RPBE run on cubic Li6ZnCl8 in Fm-3m finished: calculated max. energy gap near EF = 4.490 eV, calculated HOMO-LUMO energy gap ΔEHL = 4.490 eV
DFT-PBEsol run on tetragonal PTO, gallium replacing lead, doped with 25% gallium finished: calculated max. energy gap near EF = 0.948 eV, calculated HOMO-LUMO energy gap ΔEHL = 0.086 eV
HSE06@PBE run on zircon-type hafnium orthosilicate, arsenic replacing oxygen, 1 out of 24 finished: calculated max. energy gap near EF = 2.231 eV, calculated HOMO-LUMO energy gap ΔEHL = 1.552 eV, net spin magnetic moment per cell = 1 μ_B, maximum spin magnetic moment on a single atom = 0.299 μ_B [experiment: undoped HfSiO4 (amorphous): band gap 6.0 eV]
HSE03 run on rhombohedral ordered MgS0.5Se0.5 in R3m, neutral sulfur vacancy defect (site 2 of 2), 32-atom host supercell finished: calculated max. energy gap near EF = 1.877 eV, calculated HOMO-LUMO energy gap ΔEHL = 1.877 eV
DFT-PBE run on MgZn3O4 in R3m finished: calculated max. energy gap near EF = 1.029 eV, calculated HOMO-LUMO energy gap ΔEHL = 1.029 eV [experiment: MgZn3O4 (alloy, P63mc): band gap 3.83 eV (film, optical absorption)]
DFT (LDA) run on InB2N3, freestanding sheet finished: calculated max. energy gap near EF = 3.365 eV, calculated HOMO-LUMO energy gap ΔEHL = 3.365 eV
DFT-PBEsol run on trigonal ordered Cd0.75Zn0.25S in P3m1, neutral cadmium vacancy defect (site 1 of 3), 32-atom host supercell (remark: doubtful: the moment doesn't fit the electron count, so bands are partly filled on this k-mesh) finished: calculated max. energy gap near EF = 1.237 eV, calculated HOMO-LUMO energy gap ΔEHL = 0.000 eV
DFT-PBEsol run on Li2CdZnP2 in R3m, Bi substituting for Cd, 14.3% Bi finished: calculated max. energy gap near EF = 0.898 eV, calculated HOMO-LUMO energy gap ΔEHL = 0.000 eV
DFT (LDA) run on orthorhombic GeSi5 in Cmc21, neutral silicon antisite on the germanium site, 36-atom host supercell finished: calculated max. energy gap near EF = 0.428 eV, calculated HOMO-LUMO energy gap ΔEHL = 0.428 eV
WC run on trigonal CdZn2S2Se in P3m1 finished: calculated max. energy gap near EF = 1.100 eV, calculated HOMO-LUMO energy gap ΔEHL = 1.100 eV
DFT-PBEsol run on monoclinic LaScSi2O7 in C2 finished: calculated max. energy gap near EF = 4.514 eV, calculated HOMO-LUMO energy gap ΔEHL = 4.514 eV
DFT (LDA) run on triclinic ordered CdS0.1Se0.9 in P1 finished: calculated max. energy gap near EF = 0.342 eV, calculated HOMO-LUMO energy gap ΔEHL = 0.342 eV